Computed values

Compound  Symmetry  Case  Method  Result  measured
cesium rubidium nickel oxide (Cs3RbNi4O8)  Cm, #8  -  DFT (r2SCAN)  theoretical density 4.78 g/cm^3; energy above the convex hull of competing phases 78 meV atom⁻¹; cohesive energy (E_coh) 4.01 eV per atom  -
BiMnSe2Br  Pnma, #62  -  r2SCAN+rVV10  calculated E_g^dir 1.87 eV  -
VCoB3  Cmcm  -  DFT (PBE)  net spin moment 0.00 μB/atom  -
lanthanum tin iodide (La2SnI2)  R-3m, #166  -  r2SCAN+rVV10  calculated bandgap energy 0.41 eV  -
BaHgCrF4  P4/nmm  -  r2SCAN+U  enthalpy of formation -2.85 eV per atom  -
cesium calcium yttrium bromide (Cs2CaYBr6)  R3m, #160  -  r2SCAN+rVV10  theoretical density 4.06 g/cm^3; energy above the convex hull of competing phases 43 meV atom⁻¹; cohesive energy (E_coh) 3.80 eV per atom  -
cesium potassium tantalum sulfide (CsKTa2S6)  P3m1, #156  -  r2SCAN+rVV10  net spin moment 0.00 μB/atom  -
Li2P2S6  C2/m, #12  -  DFT (r2SCAN)  enthalpy of formation -0.68 eV per atom  -
intermetallic Ti2VIr3Ga3  P63/mmc, #194  -  DFT (PBE)  volume per atom 14.7 Å3/atom  -
intermetallic Pa3Au  Cccm, #66  NM calculation  DFT (r2SCAN)  theoretical density 15.64 g/cm^3; cohesive energy (E_coh) 5.61 eV per atom; electronic DOS g(E_F) 2.128 per eV per atom  -
cesium bismuth fluoride (CsBi2F7)  P-3m1, #164  -  r2SCAN+rVV10  net spin moment 0.00 μB/atom  -
cubic potassium hexahydridosilicate  Fm-3m, #225  -  DFT (r2SCAN)  theoretical density 1.60 g/cm^3; energy above the convex hull of competing phases -84 meV atom⁻¹; cohesive energy (E_coh) 2.52 eV per atom  -
barium disilicate  P-3, #147  -  r2SCAN+rVV10  theoretical density 4.10 g/cm^3; energy above the convex hull of competing phases 166 meV atom⁻¹; cohesive energy (E_coh) 6.31 eV per atom  BaSi2O5 (sanbornite (β), Pnma): density = 3.774 g/cm³ (X-ray density)
lithium barium manganese antimonide (LiBaMnSb2)  I-4m2, #119  -  DFT (r2SCAN)  largest atom-resolved magnetic moment 4.13 Bohr magnetons; saturation magnetisation μ_0M_s 0.34 T; magnitude of the spin polarisation P at the Fermi energy 98 %; energy by which FM order is favored over the best competing order 62 meV per magnetic atom  -
rock salt lithium fluoride  -  -  DFT (r2SCAN)  enthalpy of formation -3.17 eV per atom  formation enthalpy = -3.197 eV/atom (298 K, NIST-JANAF thermochemical tables)
rubidium sodium vanadium oxide (RbNa2VO4)  Pmn21, #31  -  DFT (r2SCAN)  theoretical density 3.16 g/cm^3; energy above the convex hull of competing phases 14 meV atom⁻¹; cohesive energy (E_coh) 4.71 eV per atom  -
intermetallic TaW6Os2Ga  R3m, #160  -  DFT (r2SCAN)  theoretical density 18.55 g/cm^3; energy above the convex hull of competing phases 46 meV atom⁻¹; cohesive energy (E_coh) 7.60 eV per atom; electronic DOS g(E_F) 0.26 per eV per atom  -
indium chromium bromide (In2CrBr4)  Cmce, #64  -  r2SCAN+rVV10  volume per atom 31.0 Å3/atom  -
Hf5B2O13  C2, #5  -  DFT (PBE)  theoretical density 6.78 g/cm^3; energy above the convex hull of competing phases 92 meV atom⁻¹; cohesive energy (E_coh) 7.36 eV per atom  -
lithium metaplumbate  C2/c, #15  -  DFT (PBE)  enthalpy of formation -1.42 eV per atom  -
intermetallic Lu6MnTl2  P-62m, #189  -  DFT (r2SCAN)  net spin moment 0.05 μB/atom  -
hafnium tritelluride  P21/m, #11  -  DFT (PBE)  net spin moment 0.00 μB/atom  -
RhAsO4  I41md, #109  -  the RPA on formation and cohesion (on PBEsol's orbitals)  E_coh (RPA) 4.04 eV per atom  -
lead mercury iodide (PbHg2I6)  P-1, #2  -  a learned potential, which relaxed it where DFT didn't  volume of the structure optimised with an ML potential alone 38.99 Å3/atom; formation energy after relaxation with a machine-learned potential only -0.405 eV per atom; E_hull (ML potential only, no DFT relaxation) 42 meV atom⁻¹  -